Simulation summary

## Ti3Al5 (space group #47)
DFT (PBE) results
calculated band gap: 0.00 eV

## cubic BaTiO3 (space group Pm-3m), -1.6% biaxial strain in the (001) plane
DFT (PBEsol) results
energy relative to the unstrained cell: 7.817 meV/atom
mean in-plane stress, positive in tension: -6.176 GPa

## SnReSe4 (space group P2/m)
r2SCAN meta-GGA results
net moment: 0.23 μB per atom

## yttrium orthoaluminate (space group #140)
DFT (PBE) results
energy relative to the Pm-3m structure: -82.78 meV/atom

## Ag4LiF5 (space group #166)
WC results
energy of formation: -1.35 eV per atom

## Dion–Jacobson rubidium calcium niobate
r2SCAN meta-GGA results
volume: 14.4 Å³ per atom
measured: volume 13.88 Å³/atom (298 K, diffraction)

## Sr2RuNbO6 (space group P4/mmm), +2% biaxial strain in the (001) plane
DFT (PBE) results
lattice constant a: 4.113 Å
lattice constant c: 7.905 Å
density: 5.775 g/cm³
mean distance to the nearest neighbour: 2.153 Å
shortest distance from Ru to its first shell of neighbours: 2.014 Å
longest distance from Ru to its first shell of neighbours: 2.057 Å

## Sc2InN3 (space group #139), -0.75% uniaxial deformation along [001]
SevenNet-0 (machine-learned potential) results
volume: 11.9 Å³ per atom